Simulation summary

orthorhombic IrSi, (110) surface plane, 9.8 Å film by SOGGA -> workfunction 4.88 eV [lab value: IrSi (Pnma): work function = 5.08 eV (photoemission in UHV)]
Al5CoTa (P4/mmm, #123), ruthenium replacing cobalt (Ru_Co), 1 in 4 by DFT (r2SCAN) -> a-axis lattice constant 4.061 Å, lattice parameter c 6.527 Å, average distance from the dopant site to its 8 nearest neighbors 2.459 Å, volume change per atom 1.566 %
AuGe3Sr2 (Fmmm, #69) by optB88-vdW -> DOS near E_F (about ±0.4 eV) 0.265 states/eV per atom
AlGaIn2O6 (Cm, #8) by MACE-MPA-0+D3(BJ) (machine-learned potential) -> formation energy per atom -2.13 eV per atom